Simulation summary

With LDA, we obtain for calcium copper oxychloride (Ca2CuO2Cl2) in I4/mmm a calculated band gap of 0.00 eV. Experiment gives it an optical gap of 2.04 eV (charge-transfer peak in steady-state reflectivity at room temperature).